First-principles data

[hybrid DFT (HSE06)] Mg5Sc3 (#139): DOS within ~0.2 eV of E_F = 0.669 states/eV per atom
[MEAM (force field)] Nb8Fe (Fmmm), at 8 GPa: atomic volume = 16.5 Å³/atom
[M11-L] YRh2GaGe (P4/nmm): DOS within ~0.2 eV of E_F = 0.572 states/eV per atom
[HSE06+D3(BJ)] Sb2SSe2 (#160): calculated bandgap = 0.69 eV [experimental value: Sb2SSe2 (alloy, Pnma): band gap = 1.25 eV (nanostructure, optical absorption)]
[CHGNet 0.3.0 (machine-learned potential)] Co2Ni9As (#123), -1.6% biaxial strain parallel to (001): energy difference ΔE with respect to the unstrained lattice = 2.417 meV atom⁻¹, average of the two in-plane principal stresses (tension taken as positive) = -2.221 GPa
[SevenNet-l3i5 (machine-learned potential)] UIr6Ge6 (#191) (remark: not the ground state): atomic volume = 16.5 Å³/atom
[DFT (PBEsol)] SrV3O8 (#11): max. atomic spin moment m_s = 0.517 μB
[DFT (r2SCAN)] MnFe3N4 (#7) (remark: doubtful: the average over energy may be far from the value at the Fermi level itself, and can even change the other way): DOS within ~0.4 eV of E_F = 0.684 states/eV per atom
[vdW-DF2] Ag2O (R-3m), +2.4% biaxial strain in the (0001) plane: atomic volume = 17.0 Å³/atom [experimental value: unstrained Ag2O (Pn-3m): volume = 17.50 Å³/atom (diffraction)]
[PET-OMAD-S (machine-learned potential)] Hf4ZnGaN2 (#187): G_Hill = 80.84 GPa, aggregate Young's modulus Y (VRH) = 205.7 GPa, C11 = 254.8 GPa, C12 = 97.81 GPa, C13 = 104.0 GPa, C33 = 233.1 GPa
[SevenNet-0 (machine-learned potential)] TiMnCo4Pb2 (#129) (remark: without LO-TO splitting): maximum zone-center phonon frequency (no LO-TO splitting) = 202 cm⁻¹
[optB88-vdW] NiPbBr6 (#148) (remark: without LO-TO splitting): maximum zone-center phonon frequency (no LO-TO splitting) = 239 cm⁻¹
[DFT (r2SCAN)] Sr2AlNbO6 (#123) (remark: doubtful): reciprocal of the direction-averaged inverse hole effective mass = 1.265 m_0
[Stillinger-Weber (force field)] ordered CdS0.6Te0.4 (#44): softest optical mode frequency at q = 0 (negative if unstable) = 54.52 cm⁻¹
[RPA@r2SCAN] K2Ag (#191): E_form = 0.22 eV/atom
[DFT (r2SCAN)] CaPb2S3 (#164): calculated bandgap = 1.48 eV
[DFT (r2SCAN)] CrCu4Rh2Pd (#115): DOS within ~0.2 eV of E_F = 0.631 states/eV per atom, DOS spin polarization near E_F = 35.01 %, max. atomic spin moment m_s = 2.785 μB
[MACE-MPA-0 (machine-learned potential)] Sc4AsS3 (I4/mmm): G_Hill = 64.91 GPa, aggregate Young's modulus Y (VRH) = 160.3 GPa, C11 = 243.7 GPa, C12 = 28.17 GPa, C13 = 27.54 GPa, C33 = 253.9 GPa
[MACE-MPA-0 (machine-learned potential)] MgCdZnSe3 (#186): E_form = -0.86 eV/atom
[DFT (r2SCAN)] Cd4Sn3Se2Te5 (#160): DOS within ~0.4 eV of E_F = 0.141 states/eV per atom
[evGW@r2SCAN] HfSnW2O10 (#8), fixed HfVW2O10 cell: calculated bandgap = 2.32 eV
[DFT (PBEsol)] ordered Sc2Te0.5Se2.5 (#5): atomic volume = 24.5 Å³/atom
[r2SCAN+rVV10] C10H14O4Pt (#2), -2.4% biaxial strain parallel to (001), zero out-of-plane strain: calculated direct gap E_g,dir = 2.636 eV
[DFT (r2SCAN)] YIr2Si2 (#129): atomic volume = 16.6 Å³/atom [experimental value: volume = 16.12 Å³/atom (293 K, diffraction)]
[PET-OMat-S (machine-learned potential)] Cu (Fm-3m): atomic volume = 11.8 Å³/atom [experimental value: volume = 11.60 Å³/atom (diffraction)]
[DFT (r2SCAN)] LaCoGaSi (Cmcm): atomic volume = 18.7 Å³/atom
[vdW-DF2] ordered Cd0.25Hg0.75Se (#160): G_Hill = 10.21 GPa, aggregate Young's modulus Y (VRH) = 27.87 GPa, C11 = 51.83 GPa, C12 = 27.32 GPa, C13 = 23.70 GPa, C33 = 55.05 GPa
[PET-MAD-S 1.6 (machine-learned potential)] WMoRuCu (#25), P = 10 GPa: atomic volume = 13.6 Å³/atom
[rev-vdW-DF2] Sn4Se3SC4N4F4 (#6), +1.5% biaxial strain parallel to (001): atomic volume = 20.7 Å³/atom
[DFT (PBEsol)] Mg2Lu2O5 (P63/mmc): static dielectric constant ε_0 = 16.0
[hybrid DFT (HSE06)] Ni7Ag (Fm-3m), on the lattice of Cu7Ag (remark: doubtful: the cells may be in different spin or electronic states, so their differences needn't come from the stated change): net magnetic moment μ = 0.70 μB per atom
[PET-OMat-S+D3(BJ) (machine-learned potential)] MoS2 (#187), +3% biaxial strain parallel to (0001), zero out-of-plane strain: energy difference ΔE with respect to the unstrained lattice = 25.37 meV atom⁻¹, average of the two in-plane principal stresses (tension taken as positive) = 7.188 GPa